Within PBEsol0, Tl4Ga4Se7Te (P3m1) (remark: doubtful) is found to have a theoretical minimum direct band gap of 0.669 eV. CaBi2SiO6 (R3) was studied in HSE06 hybrid DFT, where its theoretical minimum direct band gap equals 4.015 eV. Within HSE06@PBE, Na4SrTe2F2 (P4/mmm) (at 1 GPa) is found to have a theoretical minimum direct band gap of 1.283 eV. Within r²SCAN+rVV10, ordered Sb2Se1.5Te1.5 (R-3m) (remark: doubtful: the gap is so narrow that the bands may be crossed or inverted) is found to have a theoretical minimum direct band gap of 0.081 eV. Within vdW-DF-cx, BaSrRhH5 (Imm2) is found to have a theoretical minimum direct band gap of 0.718 eV. Within DFT (PBEsol), rhombohedral perovskite lanthanum aluminium oxide (+2.4% shear deformation between [1-100] and [11-20]) is found to have a theoretical minimum direct band gap of 3.669 eV. In experiments on unstrained LaAlO3 (perovskite, R-3c), the band gap is 5.6 eV. Within PBEsol+D3(BJ), C20H28Cl2O4 (P21/c) is found to have a theoretical minimum direct band gap of 3.745 eV. CsClF2 (P63/mmc) was studied in HSE06 hybrid DFT, where its theoretical minimum direct band gap equals 5.618 eV, its C11 equals 17.93 GPa, its C12 equals 10.28 GPa, its C13 equals 9.87 GPa, its C33 equals 15.26 GPa and its C44 equals -0.87 GPa. ordered ScGa2Al0.5In0.5O6 (C2) was studied in DD-r²SCANH, where its theoretical minimum direct band gap equals 5.663 eV. wurtzite InSb (P63mc) (-2.4% uniaxial strain along [0001]) was studied in HSE06 hybrid DFT, where its theoretical minimum direct band gap equals 0.431 eV, its strain energy E_s equals 5.282 meV atom⁻¹ and its stress along the uniaxial loading direction (positive for tension) equals -2.048 GPa. Experiment gives unstrained InSb (sphalerite, F-43m) a band gap of 0.18 eV (at Γ). alpha-phosphorus(V) nitride (C2/c) was studied in revPBE0, where its theoretical minimum direct band gap equals 6.183 eV. Within HSE06+D3, ordered Ga0.75Al0.25Se0.625S0.375 (P3m1) (+3% (0001) biaxial strain) is found to have a theoretical minimum direct band gap of 1.691 eV, a hole effective mass m_h* harmonically averaged over directions of 0.626 m_e, a strain energy E_s of 16.00 meV atom⁻¹ and an average in-plane stress (tensile positive) of 3.471 GPa. Sn4CdSe2Te3 (R3m) was studied in GW (G0W0 from r²SCAN), where its theoretical minimum direct band gap equals 0.353 eV. ditantalum pentoxide (C2/m) was studied in DD-RSH-CAM, where its theoretical minimum direct band gap equals 6.412 eV. Experimentally, Ta2O5 (Amm2) has a band gap of 4.0 eV (powder, diffuse reflectance). Within MVS, KRhSe2 (R-3m) (+1% strain applied along the [0001] axis) is found to have a theoretical minimum direct band gap of 1.290 eV. BaSrYSbO6 (I-4) was studied in DD-PBE0, where its theoretical minimum direct band gap equals 6.354 eV. Au2CuAsO4 (P1) was studied in B1WC, where its theoretical minimum direct band gap equals 1.545 eV. C21H12OSe2 (P2/c) was studied in BEEF-vdW (remark: doubtful: the cells may differ in a second way, such as a distortion that only some of them made, so their differences needn't come from the stated change), where its theoretical minimum direct band gap equals 1.055 eV. BaPb2Te3 (P-3m1) ((0001) in-plane biaxial strain of +1%, no out-of-plane cell relaxation) was studied in GLLB-SC, where its theoretical minimum direct band gap equals 2.326 eV. Within optB86b-vdW, dipotassium cyanamide (C2/m) is found to have a theoretical minimum direct band gap of 3.437 eV. Within SCAN+rVV10, NaSrSb (P63/mmc) is found to have a theoretical minimum direct band gap of 0.216 eV. Within B3LYP, orthorhombic barium silicide is found to have a theoretical minimum direct band gap of 1.945 eV. In the lab, BaSi2 (Pnma) shows a smallest direct gap of 1.39 eV (film, 500 nm, 295 K, direct absorption edge from photocurrent spectrum). Within HSE06 hybrid DFT, MgHg3Te4 (P-43m) is found to have a theoretical minimum direct band gap of 0.711 eV. Within HSE06+D3, Be2F3I (Cm) (+1% strain applied along the [010] axis) is found to have a theoretical minimum direct band gap of 6.072 eV, a strain energy E_s of 0.546 meV atom⁻¹ and a stress along the uniaxial loading direction (positive for tension) of 1.027 GPa. Within PBEsol+U, Mg2MnWO6 (P21/c) (spins alternating (001) planes) is found to have a theoretical minimum direct band gap of 1.220 eV. AuCoO2 (P63/mmc) (-1.5% strain applied along the [0001] axis) was studied in BLYP, where its theoretical minimum direct band gap equals 0.776 eV. ZrSi4C5 (R3m) was studied in LAK, where its theoretical minimum direct band gap equals 1.101 eV. Within DD-r²SCANH, PAt3 (R-3) (cell parameters taken from AsAt3) is found to have a theoretical minimum direct band gap of 2.018 eV. Within evGW0@r²SCAN, Bi3GaS3Te3 (Pm) (-1.2% (001) biaxial strain) is found to have a theoretical minimum direct band gap of 1.194 eV and a median ħω of optical transitions of 3.500 eV. Pb4SnSe3Te2 (I4mm) was studied in sX-LDA, where its theoretical minimum direct band gap equals 0.508 eV. Within PBEsol+U, Pb2TiSnO6 (Fm-3m) is found to have a theoretical minimum direct band gap of 2.498 eV. MgZn5Se2Te4 (P3m1) was studied in HSEsol, where its theoretical minimum direct band gap equals 1.617 eV.